First-principles data

| compound | symmetry | system | theory | volume [Å³/atom] | measured |
|---|---|---|---|---|---|
| LaY15O24 | C2, No. 5 | - | r2SCAN meta-GGA | 15.1 | - |
| LaAuGeSn (Sn fraction 0.75) | P6_3mc, No. 186 | random solid solution | r2SCAN meta-GGA | 25.8 | - |
| Ca2YRh | Amm2, No. 38 | - | r²SCAN+rVV10 | 31.1 | - |
| ZnV3O8 | Iba2 | - | r²SCAN+U | 12.3 | volume = 12.44 Å³/atom (diffraction) |
| Ag3CrF7 | Cm, No. 8 | - | r2SCAN meta-GGA | 13.5 | - |
| vanadyl phosphate (VO(PO4)) | P4/n, No. 85 | - | r²SCAN+rVV10 | 11.3 | VO(PO4) (Pnma): volume = 11.87 Å³/atom (diffraction) |
| YGe0.733Ga0.267 | Cmcm | random alloy | r2SCAN meta-GGA | 23.0 | - |
| Zr0.733Y0.267N | Fm-3m | random alloy | r2SCAN meta-GGA | 12.6 | - |